DFT results

Calculations on Sr2TiPbO6 [R-3] with LDA yield an electron band mass of 0.50 m₀.
With G0W0+BSE, we obtain for Ba3SrTaNbO9 [P3m1] (+1% biaxial strain parallel to (0001)) an E_B of the lowest-lying direct exciton of 0.762 eV, a lowest dipole-allowed exciton energy of 4.803 eV and a n at 589 nm including e–h interaction of 2.099.
Calculations on Ir3Ni3Ge2Si2 [Cm] with vdW-DF3-opt1 yield a mean density of states in a window of roughly ±0.2 eV centred on E_F of 0.581 states/eV per atom.
Calculations on LuIrAl [P-62m] (-3.6% biaxial strain parallel to (0001)) with r2SCAN yield a mean density of states in a window of roughly ±0.2 eV centred on E_F of 0.727 states/eV per atom and an average in-plane stress (tensile positive) of -2.421 GPa.
Calculations on Ba3SrMg4 [P4/mmm] with r²SCAN+D4 yield a mean density of states in a window of roughly ±0.2 eV centred on E_F of 0.822 states/eV per atom.
With HSE06+D3(BJ), we obtain for PtSn2Nb2S10 [P-3m1] a theoretical energy band gap of 0.00 eV.
Calculations on Hf2InP [P63/mmc] (+0.75% biaxial strain parallel to (0001)) with PET-OMAD-S (machine-learned potential) yield a V/N of 20.3 Å3/atom.
With r2SCAN, we obtain for Mg3BN3 [P4/mmm] an elastic modulus C33 of 291.3 GPa, an elastic modulus C44 of 27.75 GPa, a VRH Poisson's ratio of 0.297, a longitudinal wave velocity of the polycrystalline aggregate of 8.553 km s⁻¹, a speed of sound (shear waves, polycrystal) of 4.593 km s⁻¹ and a θ_D^el of 694.8 K.
With HSE06, we obtain for Ag2CdSiSeTe3 [Cm] (P1 order with 50% unlike pairs) a V/N of 30.1 Å3/atom.
With MACE-MPA-0 (machine-learned potential), we obtain for CaMgPb2P4 [C2] a V/N of 29.0 Å3/atom.
With ωB97X, we obtain for Ba2AlSnAs [P21/m] (lattice parameters set to Ba2GaSnAs values) a theoretical energy band gap of 4.40 eV.
With r2SCAN, we obtain for HgAsP [C2] (remark: doubtful: it relaxed to a cell whose proportions differ from the given one's by over 8%) a V/N of 23.9 Å3/atom.
Calculations on PdPtNiTe6 [P312] with MACE-MPA-0 (machine-learned potential) yield a V/N of 25.1 Å3/atom.
Calculations on SiO2 [I41/amd] (+0.5% [100] uniaxial strain) with PBEsol yield a V/N of 20.2 Å3/atom. As measured, unstrained SiO2 (P3221) has a volume of 12.56 Å³/atom (diffraction).
Calculations on C14H24Ge2 [C2/m] with r²SCAN+D3(BJ) (remark: doubtful) yield a m_h* (harmonic average over directions) of 2.670 m₀.
With MACE-MPA-0 (machine-learned potential), we obtain for RuNiPtIn [F-43m] an elastic modulus C11 of 159.1 GPa, an elastic modulus C12 of 189.8 GPa and an elastic modulus C44 of 98.35 GPa.
With r2SCAN, we obtain for W2CoAg [Pmm2] a unit-cell parameter a of 2.700 Å, a cell parameter along the b axis of 4.411 Å, a c lattice constant of 4.901 Å, a mass per unit volume of 15.21 g/cm^3, an average nearest-neighbor distance ⟨d_NN⟩ of 2.683 Å and a min. Ag–1NN distance of 2.680 Å.
Calculations on Si3As4 [P-43m] with SCAN yield a formation energy per atom of -0.03 eV per atom.
Calculations on Sr2Au2PAs [P-6m2] (+2.4% [11-20] uniaxial strain) with r2SCAN yield a ⟨ε_⊥⟩ of -0.620 %.
Calculations on LiNaSO4 [I-4] with TASK yield a theoretical energy band gap of 8.92 eV.
With r2SCAN, we obtain for FrRb2TaTe4 [I-42m] (I222 configuration) a theoretical energy band gap of 1.65 eV.
With CAM-B3LYP, we obtain for Na4AlGaF10 [C2/m] (+1.8% shear strain between [100] and [010]) a theoretical energy band gap of 11.32 eV.
With r²SCAN+D3(BJ), we obtain for Hf3PtS4Te4 [P2/m] a V/N of 26.4 Å3/atom.
With r2SCAN, we obtain for MnCo2In3 [P4/mmm] a formation energy per atom of 0.13 eV per atom.
With HSE06, we obtain for ZrPo [P63/mmc] a mean density of states in a window of roughly ±0.2 eV centred on E_F of 0.279 states/eV per atom.
Calculations on InSbSSe2 [P3m1] (+0.5% [11-20] uniaxial strain) with HSE06+D3(BJ) yield a theoretical minimum direct band gap of 0.892 eV, a m_h* (harmonic average over directions) of 0.514 m₀ and a 50th-percentile optical transition energy of 3.691 eV.
Calculations on Zr2PdAu3Al2 [P3m1] with EAM (force field) yield a bulk modulus B_0 of 99 GPa.
Calculations on C2MgN2Se2 [P21/c] (P = 1.5 GPa) with PBEsol+D3 yield a theoretical minimum direct band gap of 3.064 eV.
With r2SCAN, we obtain for In3Au2Co2Sb3 [P3m1] a mass per unit volume of 9.665 g/cm^3, an average nearest-neighbor distance ⟨d_NN⟩ of 2.663 Å, a unit-cell parameter a of 4.239 Å, a c lattice constant of 13.49 Å and an average Au-site bond length (8 nearest neighbors) of 2.875 Å.
Calculations on Ti4FeAl2O [P-3m1] with SevenNet-l3i5 (machine-learned potential) yield an elastic modulus C44 of 44.98 GPa, a VRH Poisson's ratio of 0.330, a longitudinal wave velocity of the polycrystalline aggregate of 5.907 km s⁻¹, a speed of sound (shear waves, polycrystal) of 2.975 km s⁻¹ and a θ_D^el of 405.2 K.
Calculations on Y2C3N6 [C2/m] (+1.2% biaxial strain in the (001) plane) with HSE06 yield a theoretical energy band gap of 3.63 eV.
With PBEsol, we obtain for Cd3SbCl3 [Pm] a speed of sound (shear waves, polycrystal) of 1.148 km s⁻¹ and a θ_D^el of 119.2 K.